As measured, Ag2O (Pn-3m) has a volume of 17.50 Å³/atom (diffraction). Calculations on Ag$_2$O (Imma, no. 74) with DFT (PBEsol) yield a volume of 16 Å³/atom.